Simulation summary

[r²SCAN] α-GeTe in R3m, +1% uniaxial strain along [1-100], other dimensions held (remark: without LO-TO splitting): highest phonon wavenumber at q = 0 (without LO–TO splitting) = 156 cm-1; vs observed: unstrained GeTe (rhombohedral, R3m): highest zone-centre phonon 122 cm⁻¹ (A1 mode, Raman)
[SevenNet-l3i5 (machine-learned potential)] zirconium tungsten cobalt silicide (ZrWCoSi2) in I-4m2, tetragonal, (110)-plane biaxial strain: +3% (remark: without LO-TO splitting): highest phonon wavenumber at q = 0 (without LO–TO splitting) = 448 cm-1
[PET-OMAD-S+D3(BJ) (machine-learned potential)] CuHg2GaTe3S in Cm, +1.2% biaxial strain in the (001) plane (remark: without LO-TO splitting): highest phonon wavenumber at q = 0 (without LO–TO splitting) = 303 cm-1
[LDA] InAl2SbAs2 in P3m1, trigonal (remark: without LO-TO splitting): highest phonon wavenumber at q = 0 (without LO–TO splitting) = 368 cm-1
[r²SCAN] Al2PSb in R3m (remark: without LO-TO splitting): highest phonon wavenumber at q = 0 (without LO–TO splitting) = 435 cm-1
[SevenNet-0 (machine-learned potential)] nickel platinum fluoride (NiPtF6) in R-3, rhombohedral, (10-10)-plane biaxial strain: +0.75% (remark: without LO-TO splitting): highest phonon wavenumber at q = 0 (without LO–TO splitting) = 580 cm-1
[PBEsol] yttrium bismuth oxide (Y2BiO2) in I4/mmm, tetragonal (remark: without LO-TO splitting): highest phonon wavenumber at q = 0 (without LO–TO splitting) = 535 cm-1
[r²SCAN] cesium thallium bromide (Cs4TlBr5) in I4, tetragonal (remark: without LO-TO splitting): highest phonon wavenumber at q = 0 (without LO–TO splitting) = 86 cm-1
[r²SCAN] barium indium oxide (Ba3InO) in Pm-3m, cubic (remark: without LO-TO splitting): highest phonon wavenumber at q = 0 (without LO–TO splitting) = 154 cm-1
[CHGNet 0.3.0 (machine-learned potential)] barium copper oxide (BaCu3O4) in Cmmm, orthorhombic, ε_[001] = +4.5%, uniaxial (remark: without LO-TO splitting): highest phonon wavenumber at q = 0 (without LO–TO splitting) = 503 cm-1
[PBEsol] trigonal BaSi2 in P-3m1, trigonal, +3.6% [0001]/[1-100] shear strain (remark: without LO-TO splitting): highest phonon wavenumber at q = 0 (without LO–TO splitting) = 422 cm-1; vs observed: BaSi2 (orthorhombic, Pnma): highest zone-centre phonon 486 cm⁻¹ (film, Raman microscopy)
[PBEsol] Ti2FeIr2PdAl2 in P-4m2, tetragonal, (001)-plane biaxial strain: -1% (remark: without LO-TO splitting): highest phonon wavenumber at q = 0 (without LO–TO splitting) = 361 cm-1
[HSE06] magnesium zinc sulfide (Mg2Zn5S7) in R3m, rhombohedral, cell parameters taken from Mg2Cd5S7 (remark: without LO-TO splitting): highest phonon wavenumber at q = 0 (without LO–TO splitting) = 344 cm-1
[PET-OMAD-S (machine-learned potential)] ordered GeSe0.5Te0.5 in R-3m, rhombohedral (remark: without LO-TO splitting): highest phonon wavenumber at q = 0 (without LO–TO splitting) = 177 cm-1
[r²SCAN] ordered Mg0.75Zn0.25Te in I-42m, tetragonal (remark: without LO-TO splitting): highest phonon wavenumber at q = 0 (without LO–TO splitting) = 274 cm-1
[r²SCAN] ordered BaS0.5Se0.5 in R3m, rhombohedral (remark: without LO-TO splitting): highest phonon wavenumber at q = 0 (without LO–TO splitting) = 205 cm-1